formula & symmetry & system & observed & theory & remark & result \\
\hline
trigonal NiCu$_2$Al$_3$ & P$\bar{3}$m1 & - & - & PET-OMat-S (machine-learned potential) & - & lowest optical phonon at the zone centre (negative if imaginary) 103.0 cm⁻¹ \\
hexagonal BN & P$\bar{6}$m2 & 2D slab, 2-layer stack & - & DFT-LDA & doubtful & ionization potential 6.14 eV \\
zinc-blende CdTe & - & - & volume = 34.01 Å³/atom (diffraction) & Stillinger-Weber (force field) & - & volume 34.0 Å³ per atom \\
orthorhombic Cs$_2$HgS$_2$ & Pbam & - & - & PET-MAD-S 1.6 (machine-learned potential) & - & volume 37.4 Å³ per atom \\
γ-HAlO$_2$ & Cmc2$_1$ & neutral O vacancy ($\mathrm{V_{O}}$) (4-fold site), 32-atom simulation cell, +0.8% equibiaxial strain parallel to (010) & - & revPBE+D3(BJ) & - & calculated widest gap near the Fermi level 3.615 eV; calculated gap between filled and empty levels 3.615 eV \\
B-Nb2O5 & C2/c & - & Nb2O5 (phase not stated): formation enthalpy = -463.2 kcal/mol, or -2.869 eV/atom (298 K) & WC & doubtful: it includes the strain energy of another functional's geometry & formation energy -2.85 eV per atom \\
GePtS2Se2 & - & Sb substituting for Se in a sheet, 1 in 12 & - & GGA-PBE & doubtful & work function 5.56 eV \\
(100) orthorhombic LaScAl$_2$O$_6$ surface & Imm2 & film thickness 5.3 Å & - & GGA-PBE & doubtful: the cells may differ in a second way, such as a distortion that only some of them made, so their differences needn't come from the stated change & calculated band gap 3.00 eV \\
Sn2SiGeO8 & I-4 & - & - & GGA-PBE & - & volume 10.5 Å³ per atom \\
(11$\bar{2}$0) monoclinic ordered Ga$_{0.8}$Al$_{0.2}$As surface & Cm & film thickness 6.0 Å & - & r2SCAN meta-GGA & - & surface energy 0.79 J/m² \\
trigonal InGa$_5$PAs$_5$ & P3m1 & S substituting for As ($\mathrm{S_{As}}$) (site 4 of 5), substituted fraction x = 1/15 & - & PBE+D3(BJ) & - & calculated gap between filled and empty levels 0.000 eV \\
CaCd2As2 & P-3m1 & (11-20) surface, 8.7 Å film & - & r2SCAN meta-GGA & - & ionization potential 4.39 eV \\
(0001) rhombohedral Mo$_2$As$_2$O surface & R$\bar{3}$m & film thickness 18.9 Å & - & GGA-PBE & doubtful: it includes the strain energy of another functional's geometry & surface energy 0.46 J/m² \\
L11 NiCu & R-3m & neutral H interstitial, 32-atom cell & - & GGA-PBEsol & doubtful: two programs disagree under PBEsol & net spin moment of the cell 0.069 μB \\
orthorhombic NbWMoSi$_6$ & Fmm2 & - & - & GGA-PBE & - & density of states within about 0.4 eV of the Fermi level 0.264 states/eV per atom \\
monoclinic MoReS$_4$ & Pm & 2D slab, layer number N = 1 & - & PBE+D3(BJ) & - & cleavage energy 0.58 J/m² \\
TiO$_2$-II & - & Ga substituting for Ti ($\mathrm{Ga_{Ti}}$), with 12.5% gallium & - & r2SCAN meta-GGA & - & net spin moment of the cell 1 μB; largest spin moment on one atom 0.217 μB \\
monoclinic HfSeS & Cm & - & - & PBE0 & doubtful: the step to a band edge, which was taken from another method's bands, may not hold here & calculated widest gap near the Fermi level 1.961 eV; calculated gap between filled and empty levels 1.961 eV \\
Sc2GaAlO6 & R3 & - & - & GGA-PBE & - & mean electron effective mass 0.61 electron masses \\
ThCu$_2$Ge$_2$ & - & thin film exposing the (100) face, approximately 8 Å thick, indexed in the unit cell of the ordered structure & - & rev-vdW-DF2 & - & work function 4.26 eV \\
diamond cubic Si & Fd-3m & (001) surface, 16.3 Å film, hydrogen-capped & - & HSE06@PBE & - & electron affinity 3.67 eV \\
monoclinic Na$_3$BN$_2$ & P2$_1$/c & neutral B self-interstitial ($\mathrm{B_{i}}$), 24-atom supercell & - & HSE06@PBE & - & calculated widest gap near the Fermi level 1.415 eV; calculated gap between filled and empty levels 1.390 eV; net spin moment of the cell 1 μB; largest spin moment on one atom 0.078 μB \\
NbCu & P63/mmc & (10-10) surface, 10.3 Å film & - & GGA-PBE & doubtful: it includes the strain energy of another functional's geometry & surface energy 1.35 J/m² \\
MoFe2B4 & Immm & (001) surface, 18.7 Å film & - & GGA-PBEsol & - & surface energy 2.77 J/m² \\
rhombohedral ordered Cd$_{0.5}$Zn$_{0.5}$Sn$_{0.5}$Ge$_{0.5}$O$_3$ & R3 & - & - & GGA-PBEsol & - & volume 11.4 Å³ per atom \\
rhombohedral GeSb$_2$Se$_2$Te$_2$ & R3m & 2D slab, layer number N = 1 & - & DFT-LDA & doubtful & ionization potential 5.31 eV \\
rhombohedral MoW$_2$N$_3$ & R32 & Cl substituting for N ($\mathrm{Cl_{N}}$), substituted fraction x = 1/12 & - & GGA-PBE & - & density of states within about 0.4 eV of the Fermi level 0.509 states/eV per atom \\
monoclinic NbP$_2$ & C2/m & neutral P vacancy ($\mathrm{V_{P}}$) (4-fold site), 36-atom supercell & - & PBE0 & doubtful: the step to a band edge, which was taken from another method's bands, may not hold here & calculated gap between filled and empty levels 0.000 eV \\
(11$\bar{2}$0) hexagonal CoCu surface & P$\bar{6}$m2 & film thickness 8.7 Å & - & r2SCAN meta-GGA & - & density of states within about 0.2 eV of the Fermi level 0.580 states/eV per atom; spin polarisation near the Fermi level -37.02 %; largest spin moment on one atom 2.075 μB \\
Sn3GeTe3Se & R3m & - & - & GGA-PBEsol & - & volume 29.0 Å³ per atom \\
MoSi2-type Au2Al & I4/mmm & (001) surface, 8.7 Å film & - & EAM (force field) & - & surface energy 1.40 J/m² \\
InP & - & (110) film, about 8 Å thick & - & BLYP & - & ionization potential 4.87 eV \\